Simulation summary

Within DFT-PBEsol, stishovite (SiO₂) (P4₂/mnm, #136) (remark: without LO-TO splitting) is found to have a highest-frequency Γ mode without LO–TO splitting of 926 cm^-1. When it is measured, the highest zone-centre phonon is 967 cm⁻¹ (rutile (stishovite), Raman scattering).

MnHg₅Se₂Te₄ (Cm, #8) was studied in DFT-PBE, where its ρ equals 7.102 g/cc, its mean nearest-neighbour distance equals 2.709 Å, its lattice constant a equals 7.885 Å, its unit-cell edge length b equals 13.69 Å, its c-axis length equals 7.480 Å and its angle between the a and c axes of the conventional cell equals 90.14 degrees.

Within AM05, GaAlBaO₃Cl₂ (P-62c, #190) (remark: doubtful: it includes the strain energy of another functional's geometry) is found to have a formation energy from the elements of -2.26 eV atom⁻¹.

ordered GeS₀.₅Te₀.₅ (Pm, #6) (+0.8% biaxial strain parallel to (001)) was studied in DFT (LDA), where its elastic strain energy equals 1.033 meV atom⁻¹ and its average in-plane stress (tensile positive) equals 0.899 GPa.

Ti (Fm-3m) was studied in DFT (r2SCAN), where its bulk elastic modulus equals 113 GPa. As measured, Ti (phase not stated) has a bulk modulus of 109.5 GPa (80 K).

V₃Ag₂S₆Te (P-62m, #189) (uniaxial strain ε = +1.2% along [1-100]) was studied in DFT-PBEsol, where its electronic DOS in a window of about ±0.4 eV centered on the Fermi energy equals 0.438 states/eV per atom, its elastic strain energy equals 1.069 meV atom⁻¹ and its σ (uniaxial, tension positive) equals 1.714 GPa.

Within PBE+D3(BJ), GeF₂ (Pnma, #62) (+3% biaxial strain parallel to (010)) is found to have a lattice constant a of 8.676 Å, a unit-cell edge length b of 5.298 Å, a c-axis length of 4.491 Å, a ρ of 3.559 g/cc, a mean nearest-neighbour distance of 1.898 Å and a shortest center-to-vertex distance in the Ge coordination polyhedron of 1.849 Å. Experiment gives unstrained GeF2 (orthorhombic, P212121) a density of 3.64 g/cm³ (298 K).

K3CoF6 (Fm-3m) was studied in DFT-PBE, where its net magnetic moment μ equals 0.40 μB/atom.

Within DFT-PBEsol, In₈CuZnMn₂ (P422, #89) is found to have a net magnetic moment μ of 0.01 μB/atom.

AlGa₂As₃ (Imm2, #44) (-1% biaxial strain parallel to (001)) was studied in SevenNet-l3i5 (machine-learned potential), where its elastic strain energy equals 1.259 meV atom⁻¹ and its average in-plane stress (tensile positive) equals -0.850 GPa.

AlGaInP₃ (P3m1, #156) (-1% biaxial strain parallel to (0001)) was studied in DFT-PBEsol, where its lattice constant a equals 3.913 Å, its c-axis length equals 9.778 Å, its ρ equals 3.900 g/cc, its mean nearest-neighbour distance equals 2.381 Å, its shortest center-to-vertex distance in the Al coordination polyhedron equals 2.350 Å and its distance from aluminum to the furthest atom in its first coordination sphere equals 2.383 Å.

Zr₂PbBaO₆ (Pmm2, #25) was studied in DFT (LDA), where its formation energy from the elements equals -3.21 eV atom⁻¹.